r²SCAN predicts that Ca3N2 (P-1) has a density of 2.61 g/cm³, an energy above competing phases of 87 meV/atom and a cohesive energy of 4.03 eV/atom. In the lab, Ca3N2 (Ia-3) shows a density of 2.62 g/cm³.
r²SCAN gives a (3-2-12) slab of Ge3Ir2S3 (R-3, no. 148) (remark: may be polar) a surface energy of 1.11 J/m².
HSE06 gives K6Si2H5S4F (P2_1, no. 4) a volume of 23.0 Å³ per atom.
r²SCANh predicts that NaBiS2 (C2/c, no. 15) has a computed least direct gap of 1.66 eV, a density of 5.07 g/cm³ and an energy above competing phases of 13 meV/atom. As measured, NaBiS2 (alloy, Fm-3m) has a band gap of 1.4 eV (nanostructure, optical absorption).
HSE06 gives Ca2Si5N8 (Pmn21) a computed band gap of 4.23 eV. When Ca2Si5N8 (monoclinic, Cc) is measured, the optical gap is 4.44 eV.
r²SCAN predicts that a (0001) slab of CsTi2TaS6 (P-6c2, no. 188) has a work function of 1.52 eV.
PBEsol predicts that ScTi3Sn7SbO16 (C2/m, no. 12) has a net magnetic moment of 0.00 μB per atom.
r²SCAN predicts that KMg4As3 (P4/mmm, no. 123) has a net magnetic moment of 0.00 μB per atom.
r²SCAN gives Ti2In2N (P-3m1, no. 164) a volume of 16.2 Å³ per atom.
r²SCAN gives NiGaSn (R-3m, no. 166) a shear modulus of 41 GPa and a Young's modulus of 110 GPa.
r²SCAN+rVV10 predicts that BiCu2SbS4 (Pmn2_1, no. 31) has an energy above competing phases of 20 meV/atom.
r²SCAN predicts that Sn3VMo3SbO16 (Cmm2, no. 35) has an elongation of the equilibrium shape of 1.15, a flatness of the equilibrium shape of 1.01, a mean surface energy of the equilibrium shape of 0.59 J/m² and a formation energy of a 5 nm particle of -1.877 eV per atom.
r²SCAN predicts that Ba5Sc2Sn2O11F2 (I4/mmm) has a mean surface energy of the equilibrium shape of 0.59 J/m², a share of the equilibrium shape on its main form of face of 61 %, a flatness of the equilibrium shape of 3.36, an elongation of the equilibrium shape of 1 and a formation energy of a 5 nm particle of -3.025 eV per atom.
r²SCAN+rVV10 gives Al4B6O15 (R3, no. 146) a density of 2.83 g/cm³, an energy above competing phases of 11 meV/atom and a cohesive energy of 6.71 eV/atom.
r²SCAN gives TbYSb2 (P4/mmm) a formation energy of -1.40 eV per atom.
r²SCAN predicts that Ba2AlSbS5 (Pnma) has an electronic permittivity by r2SCAN of 5.26.
r²SCAN gives InAl4N5 (P2_1, no. 4) a density of 4.31 g/cm³, an energy above competing phases of 18 meV/atom and a cohesive energy of 5.38 eV/atom.
r²SCAN+rVV10 gives a (111) slab of Cd30SnSe16S16 (Cm, no. 8) (remark: may be polar) a surface energy of 0.53 J/m².
the study of doping limits (r²SCAN+rVV10, against HSE06's band edges) predicts that Ge2WN4 (P6_3/mmc, no. 194) has a p-type doping limit above the valence-band top of -1.35 eV.
HSE06 gives CaCdSi2P4 (Pc, no. 7) a computed band gap of 2.02 eV.
r²SCAN+rVV10 gives CsTb5S8 (C2/m, no. 12) a density of 5.17 g/cm³ and an energy above competing phases of 30 meV/atom.
r²SCAN predicts that bixbyite Lu2O3 has a volume of 13.9 Å³ per atom. In experiments on it, the volume is 14.04 Å³/atom (diffraction).
r²SCAN predicts that Ru4Ta5O18 (P42/mnm) has a density of 8.74 g/cm³, an energy above competing phases of 29 meV/atom, a cohesive energy of 6.64 eV/atom and a states at Fermi level of 0.14 per eV per atom.
r²SCAN+U predicts that Ca7BiCu16O32 (P-4, no. 81) has a formation energy of -1.41 eV per atom.
r²SCAN predicts that orthorhombic perovskite NaPaO3 has a formation energy of -3.31 eV per atom.
r²SCAN gives Cs8Zr3Ti12TaAsO35 (P1, no. 1) a volume of 18.0 Å³ per atom.
r²SCAN gives KZn2H5 (Pnma) a net magnetic moment of 0.00 μB per atom.
r²SCANh predicts that Hf23TiO24N16 (Pmm2, no. 25) has a net magnetic moment of 0.00 μB per atom.
LDA gives CrSi2 (I4/mmm) a shear modulus of 187 GPa and a Young's modulus of 437 GPa. Experiment gives CrSi2 (P6222) a shear modulus of 153.3 GPa (single crystal) and a Young's modulus of 354.6 GPa (single crystal).
r²SCAN gives Li6Ag3Ta15O44 (R-3, no. 148) a net magnetic moment of 0.00 μB per atom.
r²SCAN+rVV10 gives AgMg2GaSe4 (Pmn2_1, no. 31) a density of 4.44 g/cm³, an energy above competing phases of 18 meV/atom and a cohesive energy of 3.56 eV/atom.
r²SCAN gives the (001) surface of Y4Al2O9 (P21/c) a surface energy of 1.40 J/m².